r2SCAN+rVV10 gives Li3FeSe2I2 [Pmc2_1] a net magnetization of 0.0 Bohr magnetons per atom.
In experiments on Lu3InN (Pm-3m), the volume is 20.39 Å³/atom (diffraction). DFT-PBEsol predicts that inverse perovskite Lu3InN has a volume of 20 Å3/atom.